N (nitrogen) (space group C2/m), at 0.5 GPa by HSE06+D3 => calculated smallest direct gap 9.600 eV [measured: N2 (Pa-3): optical gap = 8.5 eV (film, 6 K, VUV absorption)]
InTe2 (space group P-3m1), -0.5% biaxial strain in the (10-10) plane by DFT (r2SCAN) => density of states within about 0.2 eV of the Fermi level 0.559 states/eV per atom, mean Fermi velocity 7.403 10⁵ m/s, energy relative to the unstrained cell 0.349 meV/atom, mean in-plane stress, positive in tension -0.360 GPa
paraguanajuatite (bismuth selenide), +3% uniaxial strain along [1-100] by revM11 => calculated smallest direct gap 5.242 eV [measured: unstrained Bi2Se3 (tetradymite type, R-3m): band gap = 0.28 eV]
NbW3Ni4Ge4 (space group Pm), +0.75% biaxial strain in the (001) plane by DFT (PBEsol) => volume 13.5 Å³/atom
alpha-molybdenum ditelluride by rev-vdW-DF2 => calculated smallest direct gap 1.026 eV [measured: smallest direct gap = 1.03 eV (room-temperature photoluminescence)]
C20H16Br2 (space group P-1), at 1.5 GPa by HSE06+D3 => lattice constant a 4.166 Å, lattice constant b 7.299 Å, lattice constant c 12.27 Å, density 1.899 g/cm³, mean distance to the nearest neighbour 1.178 Å, shortest distance from H to its first shell of neighbours 1.080 Å
Mg3Pb4S7 (space group R-3m), at 3 GPa by DFT (r2SCAN) => volume 21.7 Å³/atom
YZr2Au4Zn (space group R-3m), on the lattice of YZr2Rh4Zn by DFT (PBEsol) => density of states within about 0.2 eV of the Fermi level 0.619 states/eV per atom
Ba2IrAu (space group R3m), +1.2% biaxial strain in the (0001) plane by mTASK (remark: doubtful: the average over energy may be far from the value at the Fermi level itself, and can even change the other way) => density of states within about 0.2 eV of the Fermi level 0.543 states/eV per atom
C16H4Cl4N4 (space group P-1), at 1.5 GPa by rVV10 (remark: doubtful) => hole mass (harmonic mean over directions) 1.443 m_e
CoAu7 (space group I4/mmm) by DFT (PBEsol) (remark: not the ground state) => magnetic moment 0.22 μB/atom
Pd2B (space group P6_3/mmc) by MACE-MPA-0 (machine-learned potential) => bulk modulus 143 GPa